Simulation summary

compound & symmetry & case & experiment & method & remark & E_form [eV atom⁻¹] \\
\hline
SnSi4C3Ge2 & Imm2 & ultrathin sheet, 1L nanosheet & - & rev-vdW-DF2 & - & 0.25 \\
TaNbIn & I4mm & - & - & PET-OMAD-S (machine-learned potential) & - & 0.07 \\
ZrSnS2Se2 & Cm & - & - & r2SCAN meta-GGA & doubtful: it includes the strain energy of another functional's geometry & -1.02 \\
AlGa3O4 & C2 & - & - & HSE06 hybrid DFT & - & -1.86 \\
Mg3Y3CuZn2 & P-62m & - & - & AM05 & doubtful: it includes the strain energy of another functional's geometry & -0.22 \\
Cd2HgS2Te & I-4m2 & - & - & r2SCAN meta-GGA & - & -0.51 \\
InAl3As3Sb & R3m & - & - & DFT (PBEsol) & - & -0.26 \\
TaW3S4Se4 & Cm & - & - & DFT-LDA & doubtful: it includes the strain energy of another functional's geometry & -0.85 \\
Mg2Pd5Au5 & C2/m & - & - & SevenNet-l3i5 (machine-learned potential) & - & -0.38 \\
Ni2Sn & P63/mmc & - & - & HSE06 hybrid DFT & doubtful: it includes the strain energy of another functional's geometry & -0.20 \\
MoWO6 & P4mm & - & - & DFT-LDA & - & -2.40 \\
ScGeBiTe4 & R3m & ultrathin sheet, 1L nanosheet & - & rev-vdW-DF2 & - & -0.48 \\
Pb4SnS4Se & Cm & - & - & r2SCAN+SOC & doubtful: it includes the strain energy of another functional's geometry & -0.53 \\
MgTi2Ir2 & P4/mbm & - & - & DFT (PBEsol) & - & -0.64 \\
TaNiAl2 & P4/mmm & - & - & r2SCAN+rVV10 & - & -0.49 \\
HfSn2PtSe8 & Cm & ultrathin sheet, 1L nanosheet & - & rVV10 & - & -0.43 \\
La8Al2Sb2SeS3 & C2/m & - & - & HSE06 hybrid DFT & - & -1.55 \\
calcium metavanadate & C2/m & - & formation enthalpy -2329 kJ/mol (298 K, Kubaschewski's thermochemical tables) & HSE06 hybrid DFT & - & -2.73 \\
Ag2ZnSiTe4 & I-4 & - & - & r2SCAN meta-GGA & - & -0.23 \\
Sr6ZrO8 & Fm-3m & - & - & DFT (PBEsol) & - & -3.01 \\
Sr3CaMgIn3 & R3m & - & - & mBEEF & doubtful: it includes the strain energy of another functional's geometry & -0.40 \\
Ta4W5 & I4/mmm & - & - & HSE06 hybrid DFT & - & -0.07 \\
Ni6InPdSn3Sb & Pmm2 & - & - & vdW-DF2 & - & -0.06 \\
Ti2Pt3Cu3 & R32 & - & - & r2SCAN+rVV10 & doubtful: it includes the strain energy of another functional's geometry & -0.59 \\
Pd5PtAl2 & I4/mmm & - & - & RPA@r2SCAN & - & -0.67 \\
TaSn3S4Se4 & Pm & - & - & N12 & doubtful: it includes the strain energy of another functional's geometry & -0.44 \\
CdSnZn2Te4 & I-4 & - & - & DFT (PBEsol) & - & -0.24 \\
FeRh4Si2 & R-3m & - & - & DFT (PBEsol) & - & -0.61 \\
SrIrGe3 & I4mm & - & - & HSE06 hybrid DFT & doubtful: it includes the strain energy of another functional's geometry & -0.58 \\
PdNb2S2Se4 & C2/m & ultrathin sheet, 1L nanosheet & - & r2SCAN meta-GGA & doubtful: it includes the strain energy of another functional's geometry & -0.85 \\
SrCaPtLi & Cm & - & - & DFT (PBEsol) & - & -0.45 \\
BaTeI & Immm & - & - & r2SCAN+D4+SOC & doubtful: it includes the strain energy of another functional's geometry & -1.86 \\